C10H14N4O3 (P-1): theory against experiment

Volume: calculated: HSE06+D3(BJ) 9.385 Å³/atom; rVV10 9.213 Å³/atom | experiment: 9.83 Å³/atom (298 K, diffraction)